First-principles data

- PdNiAuIn in Pmmm: DFT-HSE06 lowest ω_opt(Γ) (< 0 if imaginary) 90.88 cm^-1
- La₂ZnNiSb₂ in P6̄m2: PET-OMat-S (machine-learned potential) elastic tensor component C44 48.72 GPa, Poisson's ratio (Voigt–Reuss–Hill average) 0.281, polycrystalline P-wave velocity 4.114 km/s, polycrystalline transverse sound velocity 2.271 km/s, θ_D from elastic constants 257.9 K
- YCu₂Ga₃ in P6/mmm: MS2 N(E) within ~0.2 eV of E_F 0.265 states/eV per atom
- Ta₂CoRu₅ in I4/mmm, at 3 GPa: DFT-PBEsol N(E) within ~0.2 eV of E_F 1.076 states/eV per atom
- Hf₂SnSb₃ in P4̄m2, +0.75% biaxial strain in the (100) plane: AM05 N(E) within ~0.2 eV of E_F 0.378 states/eV per atom
- InGa₃PSb₃ in P3m1, +2% uniaxial strain along [0001], other dimensions held: PET-OMat-S (machine-learned potential) (remark: without LO-TO splitting) highest Γ-point phonon frequency 305 cm^-1
- Hf₂TiSSe₅ in Cm, at 6 GPa: rVV10 volume per atom 22 Å3/atom
- Cs₂Na₃H₅ in C2/m: PET-MAD-S 1.6 (machine-learned potential) (remark: without LO-TO splitting) highest Γ-point phonon frequency 820 cm^-1
- Rb2SeCl4IBr in I4mm, +2.4% biaxial strain in the (110) plane, other dimensions held: DFT-PBEsol (remark: without LO-TO splitting) highest Γ-point phonon frequency 262 cm^-1
- α-HgS, -1.6% biaxial strain in the (11-20) plane: HSE06+D3(BJ) theoretical smallest valence-to-conduction band gap at the same k-point 2.072 eV, elastic strain energy 2.288 meV atom⁻¹, direction-averaged in-plane stress σ_ip (positive for tension) -1.043 GPa [measured: unstrained HgS (P3221): band gap = 2.0 eV]
- SrMgAg in P4/nmm: DFT-PBEsol bulk resistivity at room temperature 13 μΩ·cm
- B2Al4P5As in P3m1: DFT-r2SCAN (remark: without LO-TO splitting) highest Γ-point phonon frequency 712 cm^-1
- ZrMoS₄ in Pm, -1.5% biaxial strain in the (001) plane: DFT (LDA) volume per atom 18 Å3/atom
- NiSn in Pm3̄m: LAK volume per atom 17 Å3/atom [measured: NiSn (P63/mmc): volume = 18.18 Å³/atom (diffraction)]
- VGa in Cmcm, -1.5% biaxial strain in the (001) plane: DFT-HSE06 volume per atom 14 Å3/atom
- Li₃IrO₄ in Cmmm: OFR2 (remark: not the ground state) theoretical VBM–CBM gap 0.0 eV
- Ba₄Zn₂Sb₃P in Cm: DFT-HSE06 theoretical VBM–CBM gap 0.9 eV
- ZrTiAl₆ in P6̄m2: optB86b-vdW N(E) within ~0.2 eV of E_F 0.599 states/eV per atom
- RbCs₂P in Fm3̄m: DFT-r2SCAN directionally averaged hole effective mass (harmonic mean) 0.979 m_0
- KCO3 in R-3c: DFT (LDA) (remark: doubtful: it includes the strain energy of another functional's geometry) formation enthalpy -1.6 eV/atom
- CuPt-ordered GaAlAs₂, +1.5% biaxial strain in the (0001) plane: DFT-r2SCAN volume per atom 23 Å3/atom
- CuAu-type InCuS₂: PET-OMAD-S (machine-learned potential) bulk modulus B_0 73 GPa [measured: InCuS2 (chalcopyrite, I-42d): bulk modulus = 71.1 GPa]
- GeH₃Cl in Cmc2₁: HISS theoretical smallest valence-to-conduction band gap at the same k-point 6.926 eV
- YAgSe₂ in C2/m, -1% biaxial strain in the (010) plane: DFT-PBEsol ε_s 15
- Ba₂PtO₄ in Cmmm: DFT-PBEsol VRH shear modulus G 34.35 GPa, VRH Young's modulus 91.50 GPa, Poisson's ratio (Voigt–Reuss–Hill average) 0.332, polycrystalline P-wave velocity 4.560 km/s, polycrystalline transverse sound velocity 2.288 km/s
- TiTaMo6 in Amm2: EAM (force field) volume per atom 16 Å3/atom
- SrMgSb in I4/mmm: PBEsol+D3 lowest ω_opt(Γ) (< 0 if imaginary) 62.86 cm^-1
- Cd₅S₂Se₃ in R3m, -1% biaxial strain in the (0001) plane: DFT-r2SCAN elastic strain energy 1.538 meV atom⁻¹, direction-averaged in-plane stress σ_ip (positive for tension) -0.907 GPa
- In₅N₂AsSb₂ in Cm: DFT-r2SCAN formation enthalpy 0.0 eV/atom
- SrIrGe3 in I4mm: DFT-PBEsol formation enthalpy -0.6 eV/atom
- Al₂CTe in P4̄m2: DFT-r2SCAN calculated density 4.283 g/cc, mean nearest-neighbor separation 2.186 angstrom, unit-cell parameter a 3.639 angstrom, unit-cell parameter c 5.669 angstrom, average distance from the Te site to its 4 nearest neighbors 2.654 angstrom
- Bi₂O₂Te in I4/mmm, +1.6% biaxial strain in the (001) plane: DFT-HSE06 volume per atom 20 Å3/atom